DFT results

Compound, Symmetry, System, Theory, Remark, Result, experimental value
Ba4SiCl4, C2/m, -, PBEsol, -, lattice constant a 15.36 Å; lattice constant b 4.654 Å; lattice constant c 11.43 Å; density 3.449 g/cm³; mean distance to the nearest neighbour 3.131 Å; β of the conventional cell 122.0 °, -
Ga4Se3S, P63mc, -, r2SCAN+D3(BJ), -, lattice constant a 3.711 Å; lattice constant c 31.84 Å; density 4.790 g/cm³; mean distance to the nearest neighbour 2.419 Å; shortest distance from Se to its first shell of neighbours 2.443 Å; longest distance from Se to its first shell of neighbours 2.445 Å, -
BaCdTiSe4, P21/m, -, r2SCAN, -, lattice constant a 6.414 Å; lattice constant b 7.540 Å; lattice constant c 8.778 Å; density 4.956 g/cm³; mean distance to the nearest neighbour 2.550 Å; β of the conventional cell 104.4 °, -
CaGa4Pd2Si2Sr, "C2, monoclinic", -, r2SCAN, -, lattice constant a 5.972 Å; lattice constant b 10.67 Å; lattice constant c 5.896 Å; density 5.974 g/cm³; mean distance to the nearest neighbour 2.625 Å; β of the conventional cell 91.19 °, -
Ruddlesden–Popper O7Sr3Ti2, -, -, HSE06, -, lattice constant a 3.895 Å; lattice constant c 20.32 Å; density 5.069 g/cm³; mean distance to the nearest neighbour 2.106 Å; shortest distance from Sr to its first shell of neighbours 2.491 Å; longest distance from Sr to its first shell of neighbours 2.760 Å, a = 3.9 Å (Ruddlesden-Popper n=2)
Sr2RuCuZn6, C2/m, +3% biaxial strain in the (001) plane, r2SCAN, -, lattice constant a 11.46 Å; lattice constant b 6.636 Å; lattice constant c 6.710 Å; density 5.789 g/cm³; mean distance to the nearest neighbour 2.566 Å; shortest distance from Sr to its first shell of neighbours 3.325 Å, -
Pb4SSe2Te, "F222, orthorhombic", (110) in-plane biaxial strain of -1.5%, r2SCAN, -, lattice constant a 8.693 Å; lattice constant b 8.924 Å; lattice constant c 12.25 Å; density 8.010 g/cm³; mean distance to the nearest neighbour 3.006 Å; shortest distance from S to its first shell of neighbours 2.974 Å, -
Se3Ta2, "P21/m, monoclinic", +1% [100] uniaxial strain, r2SCAN, -, lattice constant a 6.677 Å; lattice constant b 3.421 Å; lattice constant c 9.269 Å; density 9.716 g/cm³; mean distance to the nearest neighbour 2.575 Å; shortest distance from Se to its first shell of neighbours 2.518 Å, "Se3Ta2 (P21/m): a = 6.495, b = 3.408, c = 9.206 Å (cell quoted from ICSD 42982, on the paper's own axes); unstrained Se3Ta2 (Mo2S3 type, P21/m): density 10.04 g/cm³ (X-ray density, X-ray diffraction)"
AgAu3Sn3, "Cm, monoclinic", (100) in-plane biaxial strain of +0.5%, r2SCAN, -, lattice constant a 13.19 Å; lattice constant b 4.387 Å; lattice constant c 5.624 Å; density 11.24 g/cm³; mean distance to the nearest neighbour 2.786 Å; shortest distance from Sn to its first shell of neighbours 2.721 Å, -
ordered Ta0.6Nb0.4C, "Immm, orthorhombic", (010) in-plane biaxial strain of +1.5%, r2SCAN, -, lattice constant a 3.205 Å; lattice constant b 4.454 Å; lattice constant c 16.04 Å; density 11.44 g/cm³; mean distance to the nearest neighbour 2.227 Å; shortest distance from Nb to its first shell of neighbours 2.227 Å, -
Ge2O6SnZn, "R3, rhombohedral", -, r2SCAN+rVV10, -, lattice constant a 4.994 Å; lattice constant c 18.94 Å; density 5.180 g/cm³; mean distance to the nearest neighbour 1.921 Å, -
CdO, "P63mc, hexagonal", external pressure of 4 GPa, PBEsol, -, lattice constant a 3.572 Å; lattice constant c 11.41 Å; density 6.767 g/cm³; mean distance to the nearest neighbour 2.169 Å; shortest distance from Cd to its first shell of neighbours 2.168 Å; longest distance from Cd to its first shell of neighbours 2.185 Å, "CdO (rock-salt, Fm-3m) at ambient pressure: density 8.2 g/cm³"
In4SSeTe2, "R3m, rhombohedral", (0001) in-plane biaxial strain of +0.75%, HSE06+D3, -, lattice constant a 4.173 Å; lattice constant c 51.59 Å; density 5.285 g/cm³; mean distance to the nearest neighbour 2.717 Å; shortest distance from In to its first shell of neighbours 2.595 Å; longest distance from In to its first shell of neighbours 2.808 Å, -
Ga2SSb2Se5, "Cm, monoclinic", +0.75% [001] uniaxial strain, HSE06+D3, -, lattice constant a 19.98 Å; lattice constant b 3.719 Å; lattice constant c 6.937 Å; density 5.454 g/cm³; mean distance to the nearest neighbour 2.576 Å; shortest distance from Ga to its first shell of neighbours 2.469 Å, -
CoPt6Rh2Sc3, "C2/m, monoclinic", (001) in-plane biaxial strain of -1.2%, r2SCAN, -, lattice constant a 9.548 Å; lattice constant b 5.510 Å; lattice constant c 6.878 Å; density 14.41 g/cm³; mean distance to the nearest neighbour 2.747 Å; shortest distance from Rh to its first shell of neighbours 2.744 Å, -
N2O, "Pnma, orthorhombic", external pressure of 4 GPa, HSE06+D3, -, lattice constant a 5.602 Å; lattice constant b 5.180 Å; lattice constant c 5.108 Å; density 1.972 g/cm³; mean distance to the nearest neighbour 1.143 Å; shortest distance from O to its first shell of neighbours 1.185 Å, "N2O (solid, Pa-3) at ambient pressure: density 1.605 g/cm³ (78 K)"
Ba3O9Ti2Zr, "Pmm2, orthorhombic", external pressure of 6 GPa, r2SCAN, -, lattice constant a 4.036 Å; lattice constant b 11.99 Å; lattice constant c 4.081 Å; density 6.246 g/cm³; mean distance to the nearest neighbour 2.114 Å; shortest distance from Zr to its first shell of neighbours 2.018 Å, -
SSeTl, "P21/c, monoclinic", -, rev-vdW-DF2, doubtful: the cell's symmetry or starting geometry may have kept it from a lower structure, lattice constant a 5.302 Å; lattice constant b 9.298 Å; lattice constant c 7.091 Å; density 5.994 g/cm³; mean distance to the nearest neighbour 2.528 Å; β of the conventional cell 90.95 °, -
BrCl2Cs, "P63/mmc, hexagonal", (0001) in-plane biaxial strain of +2%, HSE06, -, lattice constant a 5.823 Å; lattice constant c 14.41 Å; density 2.227 g/cm³; mean distance to the nearest neighbour 2.684 Å; shortest distance from Br to its first shell of neighbours 2.387 Å; longest distance from Br to its first shell of neighbours 2.387 Å, -
Cr4LaSe8, "R-3m, rhombohedral", FM spin arrangement, r2SCAN, -, lattice constant a 7.294 Å; lattice constant c 20.72 Å; density 5.108 g/cm³; mean distance to the nearest neighbour 2.552 Å, -
Ge2NbO6, "P-31m, trigonal", -, r2SCAN, -, lattice constant a 4.873 Å; lattice constant c 4.452 Å; density 6.059 g/cm³; mean distance to the nearest neighbour 1.919 Å, -
HfS2SnTe2, "P-3m1, trigonal", (0001) in-plane biaxial strain of +2%, r2SCAN+D3(BJ), -, lattice constant a 3.874 Å; lattice constant c 12.46 Å; density 6.321 g/cm³; mean distance to the nearest neighbour 2.748 Å; shortest distance from Te to its first shell of neighbours 2.862 Å; longest distance from Te to its first shell of neighbours 2.862 Å, -
As2CdSn, "Ama2, orthorhombic", (001) in-plane biaxial strain of -0.75%, r2SCAN, -, lattice constant a 8.623 Å; lattice constant b 8.602 Å; lattice constant c 12.24 Å; density 5.574 g/cm³; mean distance to the nearest neighbour 2.604 Å; shortest distance from Sn to its first shell of neighbours 2.539 Å, "unstrained As2CdSn (chalcopyrite, I-42d): density 5.71 g/cm³ (298 K)"
InTi3, "I4/mmm, tetragonal", -, r2SCAN, -, lattice constant a 4.053 Å; lattice constant c 8.780 Å; density 5.951 g/cm³; mean distance to the nearest neighbour 2.866 Å, -